DFT results

Crystal	Space group	Case	Functional	Remark	Mean atomic volume [A^3/atom]	lab value
GeSnO3	Pm-3m	-	rev-vdW-DF2+U	-	13	-
FeNi9Cu2	P4/mmm	uniaxial strain ε = +2.4% along [001]	DFT (PBEsol)	-	11	-
ordered GeS0.25Se0.5Te0.25	P2/m	at a pressure of 6 GPa	vdW-DF3-opt1	-	21	-
CaCoIn	Pnma	-	r2SCAN meta-GGA	doubtful: a missing or small moment may come from starting with too little spin, or none	21	-
Na2AgRhCl6	Fm-3m	-	DFT (PBEsol)	-	23	-
gray As	R-3m	biaxially strained by -2.4% in the (0001) plane	PBEsol+D3(BJ)	doubtful: it relaxed to a cell whose proportions differ from the given one's by over 8%	19	unstrained As (R-3m): volume 21.53 Å³/atom (diffraction)
GeO2	C2/m	-	r2SCAN meta-GGA	-	22	GeO2 (P42/mnm): volume 9.26 Å³/atom (diffraction)
Zn3GeO4	P1	-	r2SCAN meta-GGA	-	14	-
AlGa3Sn4Te4	Pm	-	r2SCAN+rVV10	-	32	-
ordered Na0.75Li0.25O	Amm2	-	HSE12s	-	14	-
Ti2Co2Pd2GaAl	P-4m2	-	r2SCAN meta-GGA	-	14	-
C8H18N4O6	P2_1/c	at a pressure of 0.5 GPa	r2SCAN+rVV10	-	8	C8H18N4O6 (P21/c) at ambient pressure: volume 9.10 Å³/atom (300 K, diffraction)
Ru6Ge2Si	P-62m	-	DFT (PBEsol)	-	13	-
WSe3	P4/mbm	-	DFT (PBEsol)	-	35	-
MgZnSiAl2	I4mm	uniaxial strain ε = +3% along [110]	SevenNet-0 (machine-learned potential)	-	18	-
GaInAl2N4	C2/m	+0.75% uniaxial strain along [001]	HSE06 hybrid DFT	-	10	-